Simulation summary

Q: What does r2SCAN+D4 give for a neutral Al vacancy (site 4 of 4) in InGaAl4P6 (P3m1) (48-atom cell) (remark: doubtful: the moment doesn't fit the electron count, so bands are partly filled on this k-mesh)?
A: The calculated maximum gap around the Fermi energy is 1.096 eV and the calculated HOMO-LUMO gap is 0.000 eV.

Task: estimate the DFT (LDA) result for YSc2AlN4 (C2/m).
Answer: calculated maximum gap around the Fermi energy 0.221 eV and calculated HOMO-LUMO gap 0.221 eV

Task: estimate the DFT-PBEsol result for S substituting for N (site 1 of 2) in Ga5AlN2P4 (Cm) (1 in 6).
Answer: calculated maximum gap around the Fermi energy 0.422 eV and calculated HOMO-LUMO gap 0.000 eV

Q: What does DFT-HSE06 give for Ge_Ga (next to 1 As and 3 Sb) in As3 Ga3 In1 Sb1 (P3m1) (site fraction 1/12)?
A: The calculated maximum gap around the Fermi energy is 0.243 eV and the calculated HOMO-LUMO gap is 0.000 eV.

Q: What does DFT-HSE06 give for ordered In₀.₇₅Al₀.₂₅N (Pc)?
A: The calculated maximum gap around the Fermi energy is 1.506 eV and the calculated HOMO-LUMO gap is 1.506 eV.

Q: What does LC-ωPBE give for Mo_Ti in ilmenite-type MgTiO₃ (site fraction 1/8) (remark: doubtful: the run may have ended in a false, metastable or unconverged electronic or spin state)?
A: The calculated maximum gap around the Fermi energy is 2.513 eV and the calculated HOMO-LUMO gap is 0.000 eV.
Experiment gives undoped MgTiO3 (R-3) a band gap of 3.7 eV (298 K).

Q: What does rSCAN give for Mo1 O3 (Pnna)?
A: The calculated maximum gap around the Fermi energy is 2.159 eV and the calculated HOMO-LUMO gap is 2.159 eV.
Experimentally, Mo1 O3 (orthorhombic alpha-Mo1 O3, Pnma) has a band gap of 3.2 eV.

Task: estimate the rVV10 result for Liᵢ⁰ in Ag1 Cl6 Na1 (P1̄) (32-atom host supercell).
Answer: calculated maximum gap around the Fermi energy 1.159 eV and calculated HOMO-LUMO gap 0.018 eV

Task: estimate the DD-r2SCANH result for MgF2 (Pbcn).
Answer: calculated maximum gap around the Fermi energy 13.62 eV and calculated HOMO-LUMO gap 13.62 eV
In experiments on MgF2 (P42/mnm), the band gap is 12.2 eV.

Task: estimate the DFT-HSE06 result for spinel ZnGa2O4 (Fd-3m).
Answer: calculated maximum gap around the Fermi energy 4.384 eV and calculated HOMO-LUMO gap 4.384 eV

Task: estimate the HISS result for stibnite Sb2S3 (Pnma).
Answer: calculated maximum gap around the Fermi energy 2.053 eV and calculated HOMO-LUMO gap 2.053 eV
When Sb2S3 (Pnma) is measured, the band gap is 1.7 eV (orthorhombic stibnite, single crystal, optical absorption).

Task: estimate the HSEsol result for Oᵢ⁰ in C6 Si5 Sn1 (Pmm2) (48-atom host supercell).
Answer: calculated maximum gap around the Fermi energy 1.504 eV and calculated HOMO-LUMO gap 1.504 eV

Q: What does r2SCAN+D3(BJ) give for V_Sc⁰ in Mo1 O6 Sc2 (P4₂/mnm) (36-atom host supercell)?
A: The calculated maximum gap around the Fermi energy is 1.250 eV and the calculated HOMO-LUMO gap is 0.705 eV.

Task: estimate the DFT-HSE06 result for Pd substituting for Y in M-YTaO4 (C2/c) (1 in 4).
Answer: calculated maximum gap around the Fermi energy 2.244 eV, calculated HOMO-LUMO gap 2.244 eV, total spin magnetic moment of the cell 1 Bohr magnetons and largest single-site spin moment (m_max) 0.652 Bohr magnetons
Experiment gives undoped YTaO4 (C2/c) an optical gap of 5.0 eV (single crystal, absorption edge from Tauc plots of polarized transmittance).

Task: estimate the DFT-HSE06 result for Sn_Bi (next to 6 Te) in Bi4 Ge1 S1 Te6 (P3̄m1) (site fraction 1/12).
Answer: calculated maximum gap around the Fermi energy 0.509 eV and calculated HOMO-LUMO gap 0.000 eV

Q: What does DD-PBE0 give for a neutral Zr vacancy in HfZrO4 (I41/amd) (24-atom cell)?
A: The calculated maximum gap around the Fermi energy is 3.275 eV, the calculated HOMO-LUMO gap is 0.000 eV, the total spin magnetic moment of the cell is 4 Bohr magnetons and the largest single-site spin moment (m_max) is 0.457 Bohr magnetons.

Q: What does r2SCAN+rVV10 give for Sc substituting for Ti in Ruddlesden–Popper Sr3Ti2O7 (I4/mmm) (1 in 8) (remark: doubtful: the moment doesn't fit the electron count, so bands are partly filled on this k-mesh)?
A: The calculated maximum gap around the Fermi energy is 2.291 eV and the calculated HOMO-LUMO gap is 0.000 eV.
Experiment gives undoped Sr3Ti2O7 (layered perovskite, I4/mmm) a band gap of 3.2 eV.

Task: estimate the DFT-r2SCAN result for Sc_Cu in stannite-type Cu₂ZnSnSe₄ (site fraction 1/10).
Answer: calculated maximum gap around the Fermi energy 0.240 eV and calculated HOMO-LUMO gap 0.000 eV
When undoped Cu2ZnSnSe4 (tetragonal, I-4) is measured, the band gap is 1.0 eV.

Q: What does DFT-HSE06 give for Ge_Zn in wurtzite ZnTe (P6₃mc) (site fraction 1/18)?
A: The calculated maximum gap around the Fermi energy is 1.478 eV and the calculated HOMO-LUMO gap is 1.478 eV.
In experiments on ZnTe (P63mc), the band gap is 2.3 eV (nanostructure, micro-photoluminescence of single nanowires at room temperature).

Q: What does DFT-r2SCAN give for Ge7S2Se4Te (Cm)?
A: The calculated maximum gap around the Fermi energy is 0.232 eV and the calculated HOMO-LUMO gap is 0.232 eV.

Q: What does DFT-r2SCAN give for Zn substituting for Ga (site 2 of 2) in Ga3Al2As5 (I-4m2) (1 in 9)?
A: The calculated maximum gap around the Fermi energy is 1.382 eV and the calculated HOMO-LUMO gap is 0.000 eV.
In experiments on Al0.40Ga0.60As (alloy, F-43m), the band gap is 1.92 eV (film, 296 K, band-edge photoluminescence peak energy, composition by AES).

Task: estimate the LC-ωPBE result for Ge_Pb (site 3 of 3) in Pb3 S4 Se1 Sn2 (C2) (site fraction 1/15) (remark: doubtful: the cells may differ in a second way, such as a distortion that only some of them made, so their differences needn't come from the stated change).
Answer: calculated maximum gap around the Fermi energy 4.789 eV

Task: estimate the HSE06+D3(BJ) result for Hᵢ⁰ in Cu1 H4 O4 P2 (P2₁/c) (44-atom host supercell).
Answer: calculated maximum gap around the Fermi energy 2.120 eV, calculated HOMO-LUMO gap 0.490 eV, total spin magnetic moment of the cell 3 Bohr magnetons and largest single-site spin moment (m_max) 0.786 Bohr magnetons

Q: What does DFT-HSE06 give for UOF4 (R3m)?
A: The calculated maximum gap around the Fermi energy is 4.768 eV and the calculated HOMO-LUMO gap is 4.768 eV.

Q: What does DFT-HSE06 give for V_Bi⁰ in Ag1 Bi1 Ca2 Se4 (P2/m) (32-atom host supercell) (remark: doubtful: the moment doesn't fit the electron count, so bands are partly filled on this k-mesh)?
A: The calculated maximum gap around the Fermi energy is 1.683 eV, the calculated HOMO-LUMO gap is 0.000 eV, the total spin magnetic moment of the cell is 2 Bohr magnetons and the largest single-site spin moment (m_max) is 0.205 Bohr magnetons.

Task: estimate the DFT-HSE06 result for Teᵢ⁰ in Hg2 Te7 Zn5 (R3m) (42-atom host supercell).
Answer: calculated maximum gap around the Fermi energy 0.560 eV and calculated HOMO-LUMO gap 0.560 eV

Q: What does HSE06+D3(BJ) give for Bi_S (next to 3 Mo) in ordered W₀.₅Mo₀.₅S₂ (P6̄m2) (site fraction 1/16) (remark: doubtful: the moment doesn't fit the electron count, so bands are partly filled on this k-mesh)?
A: The calculated maximum gap around the Fermi energy is 0.882 eV, the calculated HOMO-LUMO gap is 0.000 eV, the total spin magnetic moment of the cell is 0.500 Bohr magnetons and the largest single-site spin moment (m_max) is 0.109 Bohr magnetons.
When undoped W0.5Mo0.5S2 (alloy, P63/mmc) is measured, the band gap is 1.4 eV (photoluminescence at ambient conditions).

Task: estimate the HSE12s result for As substituting for P (site 2 of 5) in InAl5P5Sb (Cm) (1 in 15).
Answer: calculated maximum gap around the Fermi energy 1.331 eV and calculated HOMO-LUMO gap 1.331 eV

Task: estimate the CAM-B3LYP result for Se_O (next to 3 Cd and 1 Zn) in ordered Cd₀.₅Zn₀.₅O (R3m) (site fraction 1/16).
Answer: calculated maximum gap around the Fermi energy 3.362 eV and calculated HOMO-LUMO gap 3.362 eV

Q: What does HISS give for V substituting for Mo in Hf2MoO6 (P-1) (1 in 4) (remark: doubtful)?
A: The calculated maximum gap around the Fermi energy is 1.948 eV.

Q: What does DFT-HSE06 give for Pb4 S3 Se3 Sn2 (P1)?
A: The calculated maximum gap around the Fermi energy is 0.376 eV and the calculated HOMO-LUMO gap is 0.376 eV.

Task: estimate the AK13 result for Sn_Al in Al1 As1 In1 P1 (I2₁2₁2₁) (site fraction 1/8).
Answer: calculated maximum gap around the Fermi energy 1.811 eV and calculated HOMO-LUMO gap 0.000 eV